Computed values

Compound; Space group; Case; Functional; Calculated band gap [eV]; lab value
YGaAl2N4; P3m1; -; GW (G₀W₀@PBE); 3.05; -
ordered Cd₀.₅Zn₀.₅S; P3m1; -3.6% strain along the [0001] axis, no transverse cell relaxation; GGA-PBEsol; 1.49; -
ordered W₀.₅Mo₀.₅S₂; P-6m2; +2% biaxial strain parallel to (0001); GW (G₀W₀@PBE); 1.04; unstrained W0.5Mo0.5S2 (alloy, P63/mmc): band gap = 1.4 eV (photoluminescence at ambient conditions)
Ni₄MnAl₃; Im-3m; -; WC; 0.00; -